Simulation summary

compound; space group; case; theory; remark; result; experimental value
Bi4O4TeSe; Cmmm; -; DFT (PBEsol); doubtful: the gap is so narrow that the bands may be crossed or inverted; calculated electronic band gap 0.08 eV; -
hcp Ru; P63/mmc; (0001) surface, 6.4 Å film; DFT (PBEsol); -; surface energy γ 2.95 J m⁻²; -
Ag4WO4; I4/mmm; (0 0 1) facet, d_slab = 7.3 Å; DFT (LDA); -; surface energy γ 0.60 J m⁻²; -
PtS; P4_2/mmc; (1 0 1) facet, d_slab = 9.0 Å; DFT (PBEsol); -; calculated electronic band gap 0.29 eV; bulk PtS (P42/mmc): optical gap 0.8 eV (300 K, direct)
PdRu3; Pm-3m; (1 1 1) facet, d_slab = 17.5 Å; r²SCAN+rVV10; -; surface energy γ 2.60 J m⁻²; -
LaNi2P2; I4/mmm; -; DFT (PBE); -; "lattice parameter a 4.010 angstrom; c lattice constant 9.682 angstrom; mass density 6.790 g/cm3; mean nearest-neighbour (NN) spacing 2.470 angstrom; separation of the closest pair of atoms 2.311 angstrom"; a = 4.007, c = 9.632 Å (diffraction)
BiSbSeTe2; R3m; sheet, 2 layers; LAK; doubtful; EA 4.10 eV; -
BaGa3Sn2; P-3m1; -; SevenNet-0 (machine-learned potential); -; "aggregate shear-wave velocity V_S 0.836 km s⁻¹; θ_D from elastic constants 94.55 K"; -